| crystal | symmetry | case | method | remark | calculated E_gap [eV] | observed |
|---|---|---|---|---|---|---|
| strontium magnesium silicide (SrMg3Si2) | Pn-3m | - | PBEsol+D3(BJ) | - | 0.00 | - |
| CdZn2SeS2 | Cc | - | GW (G₀W₀@PBEsol) | - | 2.22 | - |
| ScNi5 | Cmmm | - | HISS | - | 0.00 | - |
| Sc-Rh-Zn compound Sc2Rh2Zn | Immm | - | HISS | - | 0.00 | - |
| CuBTeSe | Cc | - | HSE06 hybrid DFT | - | 1.94 | - |
| Zn2GeO4 | I-42d | on the lattice of Zn2SiO4 | HSE06 hybrid DFT | - | 4.14 | unstrained Zn2GeO4 (R-3): band gap = 4.68 eV |
| Sc2HfZn6 | P6/mmm | - | HSE06 hybrid DFT | - | 0.00 | - |
| Hg2Al | Cmmm | - | optB86b-vdW | - | 0.00 | - |
| In2AlNSb2 | I-4m2 | - | HISS | - | 0.00 | - |
| titanium ruthenium silicide (Ti2RuSi2) | Immm | - | r2SCAN+SOC | - | 0.00 | - |
| In2BiSbSe4 | P2/m | (001) plane strained biaxially by -1.6% | HSEsol | - | 0.00 | - |
| Sc2AuZnSi2 | P-6m2 | - | DFT (PBEsol) | - | 0.00 | - |
| yttrium platinum gallium silicide (Y3PtGa3Si2) | P-62m | - | HSEsol | - | 0.00 | - |
| Cu2ZnSnS3Se | P1 | [010] axis strained uniaxially by -1% | r2SCAN meta-GGA | - | 0.38 | - |
| Sr3Mg3N2Sb2 | Fmmm | - | HSE06 hybrid DFT | - | 0.00 | - |
| Hg5S4Se | Cm | - | vdW-DF3-opt2 | - | 0.00 | - |
| Ba-Au-Cu compound BaAuCu | P-6m2 | - | r2SCAN meta-GGA | - | 0.00 | - |
| calcium gold arsenide (Ca2AuAs) | R3m | in the unit cell of Ba2AuAs | HSE06 hybrid DFT | - | 1.44 | - |
| 3R-molybdenum diselenide | - | [0001] axis strained uniaxially by -1.6% | AK13 | - | 1.03 | MoSe2 (R3m): optical gap = 1.54 eV (nanostructure, 1 layer, photoluminescence) |
| half-Heusler LuNiSb | - | under 8 GPa | HSE06 hybrid DFT | - | 0.39 | - |
| Ag2Pb2S3 | C2/m | on the lattice of Na2Pb2S3 | GW (G₀W₀@r2SCAN) | - | 1.55 | - |
| CeSH | P63/mmc | - | HSE06 hybrid DFT | doubtful | 2.02 | - |
| lanthanum disulfide | P2_1/c | in the unit cell of LaSe2 | r2SCANh | - | 1.69 | - |
| In-Zn-Ga compound InZnGa6 | P4/mmm | - | r2SCAN+D3(BJ) | - | 0.00 | - |
| Y-Cu-In compound Y2Cu2In | Immm | - | HISS | - | 0.00 | - |
| MgLaY | Cmcm | - | HSE03+SOC | - | 0.00 | - |
| scandium titanium indium oxide (Sc2TiInO) | P4/mmm | - | TM | - | 0.00 | - |
| Mg2NF | R-3m | - | HSE06 hybrid DFT | - | 2.04 | - |
| beryllium mercury zinc oxide (Be2HgZn3O6) | P3m1 | - | CAM-B3LYP | - | 4.06 | - |
| Ti-Ta-Cr compound TiTa2Cr | P4/mmm | - | revTPSS | - | 0.00 | - |
| Mg-Zr-Rh-Al compound MgZrRhAl | F-43m | - | B3LYP | - | 1.28 | - |
| Si3GeTe4I4 | P1 | - | GW (G₀W₀@r2SCAN) | - | 1.89 | - |